DFT results

Q: What does r²SCAN give for Cu4MgP2 (R-3m, rhombohedral) (+1% uniaxial deformation along [11-20])?
A: The volume is 14 A^3/atom.

Q: What does r²SCAN give for AlB5N4P2 (R3, rhombohedral)?
A: The formation energy per atom is -0.7 eV atom⁻¹.

Task: estimate the LDA result for B2GaNP2 (P3m1, trigonal).
Answer: hole conductivity effective mass (directional harmonic mean) 0.379 m_e

Task: estimate the GGA-PBEsol result for AsW (P4/nmm, tetragonal) (remark: doubtful: differences from other cells or methods may come from unequal k-meshes, smearings or other settings).
Answer: VRH shear modulus G 107.0 GPa, Young's modulus (Voigt–Reuss–Hill average) 273.2 GPa, C11 381.2 GPa, C12 165.7 GPa, C13 125.4 GPa and C33 274.9 GPa

Q: What does GGA-PBEsol give for CIn2Pb (P6_3/mmc, hexagonal) (keeping the In2SnC lattice)?
A: The B0 is 87 GPa.

Task: estimate the PET-MAD-S 1.6+D3(BJ) (machine-learned potential) result for KNbO3 (Pm-3m) (at 8 GPa).
Answer: volume 12 A^3/atom
Experimentally, KNbO3 (P4mm) at ambient pressure has a volume of 12.98 Å³/atom (diffraction).

Q: What does r²SCAN give for NbW3Mo (Fmm2) (+3% uniaxial strain along [010])?
A: The DOS near EF (about ±0.2 eV) is 0.426 states/eV per atom and the uniaxial stress σ (positive in tension) is 8.679 GPa.

Task: estimate the vdW-DF3-opt1 result for ordered NbReS3.5Te0.5 (Pm, monoclinic) (remark: doubtful: it includes the strain energy of another functional's geometry).
Answer: formation energy per atom -1.0 eV atom⁻¹